DFT results

We ran PBEsol on the (100) surface plane of ZrO2 (space group Pca21) (slab thickness = 7.9 Å) (remark: doubtful: a label or description may not fit the structure that was computed) and found that its E_vac − E_VBM is 7.3 eV.

We ran PBE0@PBE on the (110) surface plane of ordered In0.5Ga0.5N (space group I-42d) (slab thickness = 6.8 Å) and found that its E_vac − E_VBM is 6.6 eV.

We ran PW91 on the (010) surface plane of VMoGe4 (space group P21/m) (slab thickness = 6.9 Å) and found that its work function is 4.5 eV.

We ran PBEsol on Mn3Ge (space group Pm-3m) and found that its lattice parameter a is 3.601 Å, its ρ is 8.442 g/cc, its ⟨d_NN⟩ is 2.546 Å and its smallest interatomic separation is 2.546 Å. As measured, it has a = 3.802 Å (powder, X-ray Rietveld refinement).

When Ga substituting for Co in CoAgAl4 (space group R-3m) (1 in 4) is calculated with LDA (remark: doubtful: it includes the strain energy of another functional's geometry), the energy of substitution is 0.7 eV.

When Pt6Si2Ge (space group P-6) is calculated with SevenNet-0 (machine-learned potential), the highest zone-center phonon frequency of the computed cell is 346.7 1/cm.

We ran PBEsol on the (010) surface plane of BaSrCuO3 (space group Imm2) (slab thickness = 4.0 Å) and found that its surface formation energy is 0.8 J/m2.

We ran LDA on Sn3WO8 (space group Immm) and found that its density of states N(E) averaged over approximately E_F ± 0.4 eV is 0.261 states/eV per atom.

We ran PBEsol on the (010) surface of ZrTiSi4 (space group Amm2) (3.6 Å film) and found that its work function is 4.4 eV.

We ran PBEsol on an O atom occupying a N lattice site (site 3 of 6) in Ga5AlN6 (space group P3m1) (5.56% O-doped) and found that its lattice parameter a is 3.180 Å, its lattice constant c is 15.56 Å, its doped-site bond distance d_avg, averaged over the 4 nearest neighbours is 2.022 Å and its volume change per atom is 1.272 %.

When a neutral Ga-on-Zr antisite in Zr2Ga (space group I4/mcm) (24-atom supercell) is calculated with PBE, the density of states N(E) averaged over approximately E_F ± 0.4 eV is 0.963 states/eV per atom.

When the (100) surface plane of rutile VO2 (space group P42/mnm) (slab thickness = 11.5 Å) is calculated with rev-vdW-DF2, the density of states N(E) averaged over approximately E_F ± 0.2 eV is 0.484 states/eV per atom, the electron spin polarization in an energy window around E_F is 90.48 % and the maximum local spin moment is 1.291 Bohr magnetons.

We ran PBEsol on the (100) surface of WP2 (space group Cmc21) (9.5 Å film) and found that its ⟨d_NN⟩ is 2.269 Å, its film thickness t from the outermost nuclear positions is 8.133 Å and its smallest interatomic separation is 2.166 Å.

When HfSiO4 (space group Pmmm) is calculated with PBE, the hole effective mass (harmonic mean over directions) is 2.407 m_0 and the highest zone-center phonon frequency of the computed cell is 925.2 1/cm.

We ran PBEsol on the (11-20) surface plane of MnNiSeTe (space group P3m1) (slab thickness = 3.9 Å) (remark: doubtful) and found that its density of states N(E) averaged over approximately E_F ± 0.2 eV is 0.657 states/eV per atom, its electron spin polarization in an energy window around E_F is 77.42 % and its maximum local spin moment is 3.950 Bohr magnetons.

We ran PBEsol on Te3Se5 (space group Pm-3m) and found that its ρ is 6.415 g/cc, its ⟨d_NN⟩ is 2.930 Å, its lattice parameter a is 5.861 Å, its mean bond length at the Te site for 6-fold coordination is 2.930 Å and its mean bond length at the Se site for 6-fold coordination is 2.930 Å.

When an As atom occupying a C lattice site (site 3 of 5) in Si6C5Ge (space group Cm) (1 in every 15 substituted) is calculated with LDA (remark: doubtful: it includes the strain energy of another functional's geometry), the energy of substitution is 1.5 eV.

When the (111) surface plane of antifluorite Ir2P (slab thickness = 19.4 Å) is calculated with PBE, the work function is 5.0 eV.

When a neutral S vacancy in Pb3S2Se (space group P-3m1) (24-atom supercell, referenced to the pure elements) is calculated with PBE, the E_f is 2.1 eV.

We ran PBEsol on the (010) surface plane of IrPdGe2 (space group Pmc21) (slab thickness = 12.4 Å) and found that its surface formation energy is 1.7 J/m2.

When wurtzite HgS (space group P63mc) is calculated with PBEsol, the volume per atom is 26 A^3/atom. Measurements on HgS (F-43m) find a volume of 25.05 Å³/atom (diffraction).

When the (10-10) surface plane of KAlMo2O8 (space group P-3m1) (slab thickness = 9.7 Å) is calculated with PBE (remark: doubtful: the cell isn't fully relaxed), the E_vac − E_VBM is 6.3 eV.

We ran PBE on MgCd2Co3O6 (space group Cm) and found that its calculated VBM–CBM gap is 0.0 eV.

When the (110) surface plane of vacancy-ordered double perovskite Cs2SnCl6 (space group Fm-3m) (slab thickness = 14.6 Å) is calculated with PBEsol+D3(BJ) (remark: doubtful: it includes the strain energy of another functional's geometry), the surface formation energy is 0.3 J/m2.